## trigonal Hf2VSSe5 (space group P3m1)
DFT-LDA results
magnetic moment per atom: 0.12 μB per atom

## Na2IrF6 (space group P-31m), at 10 GPa
PBEsol+SOC results
magnetic moment per atom: 0.03 μB per atom

## L12 Fe3Pt (space group Pm-3m)
GGA-PBEsol results
magnetic moment per atom: 2.09 μB per atom
lab value: saturation moment per atom = 2.2 μB (Cu3Au (L1_2) type, ordered, extrapolated to 0 K, magnetization)

## cubic Ca2NdRuO6 (space group Fm-3m)
SOGGA11 results
remark: doubtful
magnetic moment per atom: 0.07 μB per atom

## trigonal VZr3Se5Te3 (space group P3m1), at the lattice parameters of VPt3Se5Te3
HSE03 results
magnetic moment per atom: 0.14 μB per atom

## BaYCo2O5 (space group P4/mmm), spins alternating (001) planes
GGA-PBEsol results
magnetic moment per atom: 0.00 μB per atom

## Fe3PtPdNi7 (space group Pmmm), +1.8% shear strain between [010] and [001]
BEEF-vdW results
magnetic moment per atom: 1.14 μB per atom

## tetragonal iron antimonate (FeSbO4) (space group I41md), (001)-plane biaxial strain: +1.2%
HSE06 hybrid DFT results
magnetic moment per atom: 0.00 μB per atom

## orthorhombic Y2FeC (space group Immm), (001)-plane biaxial strain: -1%
GGA-PBEsol results
magnetic moment per atom: 0.18 μB per atom

## orthorhombic CrFe2Si3 (space group Cmmm)
GGA-PBEsol results
magnetic moment per atom: 0.70 μB per atom

## trigonal TiVHf2S8 (space group P-3m1)
r2SCAN meta-GGA results
magnetic moment per atom: 0.08 μB per atom

## tetragonal Mn3Ag2 (space group I4/mmm)
GGA-PBEsol results
remark: doubtful
magnetic moment per atom: 0.94 μB per atom

## tetragonal Ti2MnFeIr2Al2 (space group P-4m2)
HSE06 hybrid DFT results
remark: doubtful: the run may have ended in a false, metastable or unconverged electronic or spin state
magnetic moment per atom: 0.12 μB per atom

## rhombohedral Fe2Sb3 (space group R-3c), (0001)-plane biaxial strain: -1.5%
PBEsol+SOC results
magnetic moment per atom: 0.18 μB per atom

## hexagonal Co7Pd (space group P-6m2)
GGA-PBEsol results
magnetic moment per atom: 1.47 μB per atom

## orthorhombic La2YMn4Sn4 (space group Immm)
GGA-PBEsol results
remark: not the ground state
magnetic moment per atom: 1.26 μB per atom

## Nb2VMn3 (space group P63/mmc), spins parallel
rev-vdW-DF2+SOC results
remark: doubtful
magnetic moment per atom: 0.13 μB per atom

## cubic trimanganese silicide (Mn3Si) (space group Pm-3n)
GGA-PBEsol results
magnetic moment per atom: 0.39 μB per atom

## orthorhombic AlCoNiCu (space group Pmmm)
DFT-LDA results
remark: doubtful: it relaxed to a cell whose proportions differ from the given one's by over 8%
magnetic moment per atom: 0.00 μB per atom

## rhombohedral CuFe3Ni3 (space group R3m)
GGA-PBEsol results
remark: doubtful
magnetic moment per atom: 1.28 μB per atom

## Mn2Ag2AsS6 (space group C2/m), spins alternating (100) planes
HSE06 hybrid DFT results
magnetic moment per atom: 0.00 μB per atom

## orthorhombic Mn2Al3Ga3 (space group C222)
DFT-LDA results
magnetic moment per atom: 0.41 μB per atom

## Ta2CrFeRu2 (space group C2/m), +1.5% uniaxial strain along [100]
GGA-PBEsol results
magnetic moment per atom: 0.18 μB per atom

## rhombohedral LuFe2O4 (space group R-3m)
SOGGA11 results
magnetic moment per atom: 1.29 μB per atom
lab value: net moment = 0.414 μB/atom (a saturated moment, from the magnetisation)

## monoclinic FeNi2Se4 (space group C2/m), parallel magnetic moments
GGA-PBEsol results
magnetic moment per atom: 0.09 μB per atom

## Pb2FeTaO6 (space group P4/mmm), -1.2% biaxial strain in the (110) plane
r2SCAN meta-GGA results
remark: not the ground state
magnetic moment per atom: 0.48 μB per atom

## Co2Pd6Ni (space group Fmmm), +1.5% biaxial strain in the (001) plane, other dimensions held
GGA-PBEsol results
magnetic moment per atom: 0.76 μB per atom

## hexagonal iron(III) iodide (FeI3) (space group P63/mcm), at the lattice parameters of RuI3
HSE06 hybrid DFT results
magnetic moment per atom: 1.25 μB per atom

## hexagonal MnNiSn (space group P63/mmc)
DFT-LDA results
magnetic moment per atom: 0.98 μB per atom

## tetragonal Cr3Al4 (space group I4/mmm), -2.4% (001) biaxial strain, out-of-plane dimension fixed
GGA-PBEsol results
magnetic moment per atom: 0.26 μB per atom

## SrFe2O6 (space group P63/mcm), on the lattice of SrRu2O6
r2SCANh results
magnetic moment per atom: 0.67 μB per atom

## cubic Rb3MnH6 (space group Fm-3m)
HLE17 results
magnetic moment per atom: 0.40 μB per atom